DFT results

formula, symmetry, case, method, remark, calculated band gap [eV], experimental value
NaLuO2, I41/amd, -, G0W0 with spin-orbit coupling, -, 6.44, -
half-Heusler IrZrSb, -, start: r²SCAN, GW (G₀W₀@r²SCAN), -, 1.91, optical gap = 1.9 eV (diffuse reflectance)
Rh₄MgAs₂, "P4₂/mnm, tetragonal", -, r²SCAN, -, 0.00, -
MnAl2Te4, I-42m, -, HSE, -, 1.99, -
HgZr₂C, "P6₃/mmc, hexagonal", -, r²SCAN, -, 0.00, -
YCaLiF₆, "I4₁/a, tetragonal", -, HSE, -, 9.80, -
PbPt₂Sm₂, "P4/mbm, tetragonal", -, GGA-PBE, 4f levels left out, 0.00, -
Li₅GeN₃, "Imm2, orthorhombic", start: r²SCAN, GW (G₀W₀@r²SCAN), -, 3.60, -
Nd₂O₄, "C2/m, monoclinic", -, HSE, 4f levels left out, 5.36, -
NiSr₂LiH₆, "Fm3̄m, cubic", -, r²SCAN, -, 0.00, -
In₂VTi, "P4/mmm, tetragonal", non-spin-polarized, r²SCAN, -, 0.00, -
ScC₂O₄Br₃, "C2/m, monoclinic", -, r²SCAN+rVV10, -, 3.27, -